First-principles data

Formula  Space group  Case  Functional  Remark  Result  lab value
Pb₂HfTiO₆  I4/m  -  mBJ  doubtful  conduction-band effective mass 1.12 m_e  -
MgZnO₂  Pmm2  Bi replacing Zn (site 1 of 3), 16.7% Bi  PBEsol  -  lattice parameter along the a axis 3.076 Å; b-axis length 4.319 Å; cell length c 9.411 Å; mean dopant-site bond length (CN = 6) 2.370 Å; relative change in volume per atom 9.086 %  -
TaNbN  Cm  neutral Ta self-interstitial, 27-atom cell, from the pure elements  MS2  doubtful: it includes the strain energy of another functional's geometry  defect formation enthalpy ΔH_f 8.68 eV  -
HfZrC₂ (1 1 0)  P4/mmm  9.3 Å film  revPBE  -  work function Φ 3.80 eV  -
Pd₂Se₂TeS  P2₁  -  PBE  doubtful: it includes the strain energy of another functional's geometry  PdSeS–PdSeTe mixing energy (Pca21 endmembers as reference) 11.59 meV/atom  -
In5GaSe6  Cm  -  PBE+D3  -  conduction-band effective mass 0.07 m_e  -
coloradoite (mercury(II) telluride)  -  (1 1 0) facet, 11.7 Å film  PBEsol  -  ionization potential 4.95 eV  HgTe (F-43m): ionisation energy 5.5 eV (photoelectric threshold)
Hf₂S₃Se  P3m1  Nb replacing Hf (next to 6 S), under -1.5% of biaxial strain in the (0001) plane, 1 in 8  HSE06  doubtful: the step to a band edge, which was taken from another method's bands, may not hold here  calculated HOMO-LUMO gap 0.000 eV  -
Fe₃PtPdNi  Pm  -  EAM (force field)  -  volume per atom 12.4 Å³ per atom  -
Sn₃SiO₈  Cmmm  neutral missing O atom (next to 3 Sn), 24-atom cell  HSE06+D3(BJ)  -  calculated largest energy gap near the Fermi level 2.232 eV; calculated HOMO-LUMO gap 2.232 eV  -
InGaSeTe  P3m1  -  SevenNet-0+D3(BJ) (machine-learned potential)  -  B_0 25 GPa  -
ZrSnSi₂O₈  Cm  -  PBE  -  crystal density 2.382 g/cm3; mean NN distance 1.708 Å; lattice parameter along the a axis 13.53 Å; b-axis length 5.824 Å; cell length c 9.465 Å; conventional unit cell angle β 132.5 degrees  -
Sr₂SbCl  P3m1  neutral missing Sb atom, 36-atom cell  PBEsol  -  mean outward relaxation of the nearest neighbours around the defect -0.056 Å; largest atomic shift in the host crystal 0.229 Å  -
GaTeCl  Pnnm  two-dimensional structure, 1 layer  LDA  -  EA 4.28 eV  -
Ba₃Sr₂Al₉  R3m  -  PET-MAD-S 1.6 (machine-learned potential)  -  volume per atom 27.0 Å³ per atom  -
MnHg₂S₃  I4̄m2  Tl replacing Hg, 1 in 8  r2SCAN  doubtful: it includes the strain energy of another functional's geometry  substitution energy E_sub 0.38 eV  -
CoPt2Cu  Pmmm  (110) surface, 6.5 Å film  PBEsol  -  mean NN distance 2.576 Å; vertical distance between the film's topmost and bottommost nuclei 4.392 Å; closest atom–atom distance 2.556 Å  -
Mg2ZnO3  I4/mmm  N substituting for O (next to 2 Mg and 4 Zn), under +0.75% of biaxial strain in the (001) plane, 16.7% N  SCAN  doubtful: the moment doesn't fit the electron count, so bands are partly filled on this k-mesh  total spin magnetic moment of the cell 0.818 μ_B; maximum local spin moment 0.313 μ_B  -
ScGaAl₂N₄  P4mm  -  PBE  doubtful  conduction-band effective mass 0.24 m_e  -
ZrS3  -  sheet  PBE  -  EA 4.85 eV  -
orthorhombic barium metatitanate  -  H replacing O (next to 2 Ti), 5.56% H  PBEsol  -  lattice parameter along the a axis 4.000 Å; b-axis length 5.619 Å; cell length c 5.620 Å; mean dopant-site bond length (CN = 2) 2.102 Å; relative change in volume per atom -1.234 %  -
Mg₄ZnO₅ (0 0 1)  Immm  22.4 Å film  rigid-ion Morse (force field)  -  surface energy γ 2.04 J/m²  -
PdAu  R3̄m  neutral missing Pd atom, under +1% of biaxial strain in the (0001) plane ({111} on the underlying cubic axes), 32-atom cell  PBEsol  -  mean outward relaxation of the nearest neighbours around the defect -0.026 Å; largest atomic shift in the host crystal 0.051 Å  -
HfTiV₂O₈  Immm  -  r2SCAN  doubtful: it includes the strain energy of another functional's geometry  formation energy per atom -3.09 eV per atom  -
Ge₃Si₂C  P3m1  -  PBEsol  -  electronic density of states near the Fermi level (within about 0.4 eV) 0.102 states/eV per atom  -
TaWO₄  Cmmm  -  LDA  doubtful: it includes the strain energy of another functional's geometry  formation energy per atom -2.60 eV per atom  -
TaNb (0 1 0)  Cmmm  18.5 Å film  r2SCAN  -  work function Φ 4.70 eV  -
Mo₂SSe₂Te  P2₁/m  two-dimensional structure, 2 layers  PET-MAD-S 1.6+D3(BJ) (machine-learned potential)  -  cleaving energy 0.45 J/m²  -
RbLaF₄  R3̄m  -  PBEsol+D3(BJ)  without LO-TO splitting  highest-frequency Γ mode without LO–TO splitting 432 cm⁻¹  -
wurtzite MgTe  P63mc  (10-10) surface, 15.8 Å film  PBEsol  -  surface energy γ 0.33 J/m²  -
ZrTiO₄ (zirconium titanate)  P2₁/m  (0 1 0) facet, 5.8 Å film  HSEsol  -  calculated band gap E_g 5.67 eV  bulk ZrTiO4 (alloy, Pbcn): band gap 3.65 eV (diffuse reflectance at room temperature)
Zn₂InAl₃O₈  Cm  neutral missing O atom (site 2 of 8), 28-atom cell, from the pure elements  PBEsol  doubtful: it includes the strain energy of another functional's geometry  defect formation enthalpy ΔH_f 5.06 eV  -